DFT results

## monoclinic KHgCoCl6 in C2
r2SCAN+U+rVV10 results
hole mass (at 2° from a): 2.6 m_e
hole mass (along b): 17 m_e
hole mass (at 2° from the normal to the ab plane): 22 m_e

## tetragonal MgFe4Ge6 in I-42m
r2SCAN meta-GGA results
states at the Fermi level per eV per atom of its element (Fe 3d): 0.26
states at the Fermi level per eV per atom of its element (Ge 4s): 0.006
states at the Fermi level per eV per atom of its element (Ge 4p): 0.052

## tetragonal Ca2Pt4Zn3Al in P-4m2
r2SCAN meta-GGA results
electrons per atom (filled shells, Pt 5d): 9.3
band centre from the Fermi level (filled shells, Pt 5d): -3.34 eV
electrons per atom (filled shells, Zn 3d): 10
band centre from the Fermi level (filled shells, Zn 3d): -7.30 eV
electrons per atom (filled shells, Al 3p): 2.5
band centre from the Fermi level (filled shells, Al 3p): -3.71 eV

## Cs2LiInCl6 in R-3m
r2SCAN+rVV10 results
mean Bader basin volume (Cs): 36.0 Å³
mean Bader basin volume (Li): 3.7 Å³
mean Bader basin volume (In): 13.3 Å³
mean Bader basin volume (Cl): 30.7 Å³

## trigonal Y2ScZn3 in P-3m1
r2SCAN meta-GGA results
shear modulus: 40.9 GPa
Young's modulus: 103 GPa
Poisson ratio: 0.26
density: 5.45 g/cm³
hydrostatic bulk modulus: 70.2 GPa
universal anisotropy index: 0.59

## monoclinic CsAgPmCl5 in C2/c
r2SCAN+rVV10 results
electron density of states mass: 0.73 m_e
effective density of conduction states at 300 K: 1.6e+19 per cm³
distance to the next conduction band: 0.45 eV
hole mass: 2.6 m_e
hole density of states mass: 2.2 m_e
effective density of valence states at 300 K: 8.4e+19 per cm³

## C20H11ClN2O3 in P-1
r2SCAN+rVV10 results
electrons per atom (filled shells, C 2p): 2.6
band centre from the valence band top (filled shells, C 2p): -5.26 eV
electrons per atom (filled shells, H 1s): 0.6
band centre from the valence band top (filled shells, H 1s): -6.18 eV
electrons per atom (filled shells, O 2p): 4.3
band centre from the valence band top (filled shells, O 2p): -4.54 eV

## RbCaZnBr5 in C2/c
r2SCAN+rVV10 results
nearest neighbours (Zn–Br): 2.41 Å
nearest neighbours (Ca–Br): 2.75 Å
nearest neighbours (Rb–Br): 3.30 Å

## monoclinic Sc4GeTe2S in P2/m
HSE06 hybrid DFT results
calculated band gap with spin-orbit coupling: 0.00 eV

## orthorhombic La2PtZn in Amm2
r2SCAN meta-GGA results
states at Fermi level with spin-orbit coupling: 0.79 per eV per atom
cohesive energy with spin-orbit coupling: 4.35 eV/atom

## Lu2Pd2Pb in P4/mbm
r2SCAN meta-GGA results
plasma frequency: 4.65 eV
rms Fermi velocity: 5.99 ×10⁵ m/s
resistivity times mean free path: 14.9 ×10⁻¹⁶ Ω m²
lowest plasma frequency: 3.90 eV
highest plasma frequency: 5.87 eV
resistivity times mean free path along best axis: 10.9 ×10⁻¹⁶ Ω m²

## Fe6CoPt in R-3m
r2SCAN meta-GGA results
sizes of spin moments (with spin-orbit coupling, Co): 1.97 μB
sizes of spin moments (with spin-orbit coupling, Pt): 0.58 μB
net spin moment (with spin-orbit coupling): 19.08 μB per formula unit

## tetragonal MnPd12In3 in P4/mmm
r2SCAN meta-GGA results
volume: 15.7 Å³/atom

## monoclinic SrSnBi in Cm
r2SCAN+rVV10 results
mean Bader charge (Sr): 1.36 e
mean Bader charge (Sn): -0.63 e
mean Bader charge (Bi): -0.73 e

## rhombohedral Sr15Pd5O24 in R32
r2SCAN meta-GGA results
nearest neighbours (Pd–O): 2.02 Å
nearest neighbours (Sr–O): 2.44 Å

## monoclinic TlMoHBr6 in C2
r2SCAN+U+rVV10 shifted to the HSE06 gap results
refractive index at long wavelengths: 2.30
electronic permittivity: 5.28
refractive index at 589 nm: 1.75
birefringence at long wavelengths: 0.127
birefringence at 589 nm: 1.151
onset of direct absorption at 1 per μm: 1.17 eV

## monoclinic Cs3NaTc2O8 in C2/m
r2SCAN meta-GGA results
mean electron mass: 14.00 m_e

## tetragonal Sc2Mg2Ir4B in I4/mmm
r2SCAN meta-GGA results
remark: metallic, and in good metals electrons carry most of the heat
bulk over shear modulus: 2.79
longitudinal sound speed: 4.64 km/s
transverse sound speed: 2.28 km/s
mean sound speed: 2.57 km/s
Debye temperature: 309 K
minimum lattice thermal conductivity: 0.84 W/(m K)

## rhombohedral Sm6IrO12 in R-3
r2SCAN meta-GGA results
remark: 4f levels left out
energy above hull: 0.0 meV/atom
density: 7.76 g/cm³
net moment without 4f moments: 0.00 μB per formula unit
formation energy with spin-orbit coupling: -3.150 eV/atom

## C15H14N2 in Fdd2
r2SCAN+rVV10 results
distance to the next valence band: 0.00 eV

## CuF2·2H2O in C2/m
r2SCAN+U+rVV10 results
largest spin moment within a sphere: 0.80 μB
measured: ordered moment 0.8 μB (for Cu, neutron diffraction)

## monoclinic Ag2MnBr5 in Cm
HSE06 hybrid DFT results
calculated band gap: 0.00 eV

## Ca2Pd9As3 in C2/c
r2SCAN meta-GGA results
volume: 16.8 Å³/atom

## orthorhombic Sc5BiSb4 in Immm
r2SCAN+rVV10 results
permittivity at 633 nm (ε1): 8.2
permittivity at 633 nm (ε2): 16

## Na2Pd3O7 in P-1
r2SCAN meta-GGA results
energy of formation: -0.88 eV/atom

## monoclinic C10H22MgO2 in C2/c
r2SCAN+rVV10 results
distance to the next valence band: 0.00 eV

## BaPd2In in R-3m
r2SCAN meta-GGA results
quadrupole coupling size (Pd): 142 MHz
highest NQR line (Pd): 42.7 MHz
field gradient Vzz (In): 20.0 ×10²¹ V/m²
field gradient's asymmetry (In): 0.00
quadrupole coupling size (In): 372 MHz
highest NQR line (In): 62.1 MHz

## TaCo2Au in P4/mmm
r2SCAN meta-GGA results
volume: 13.8 Å³/atom

## orthorhombic BaCaCuGe3 in Fmmm
r2SCAN meta-GGA results
mean Bader basin volume (Ba): 26.4 Å³
mean Bader basin volume (Ca): 15.9 Å³
mean Bader basin volume (Cu): 19.9 Å³
mean Bader basin volume (Ge): 27.8 Å³

## tetragonal La2Pt4InGa3 in P-4m2
r2SCAN meta-GGA results
mean Bader charge (La): 1.69 e
mean Bader charge (Pt): -1.28 e
mean Bader charge (In): 0.47 e
mean Bader charge (Ga): 0.42 e

## BiCuP2Se6 in R-3
HSE06 hybrid DFT results
calculated band gap: 1.74 eV
measured: BiCuP2Se6 (P-31c): band gap 1.2 eV (powder, 295 K, diffuse reflectance)

## Cs2AuPS4 in Pbcm
r2SCAN with spin–orbit coupling results
valence spin splitting: 0.00 meV
valence spin splitting coefficient α: 0.00 eV Å
conduction spin splitting: 0.00 meV
conduction spin splitting coefficient α: 0.00 eV Å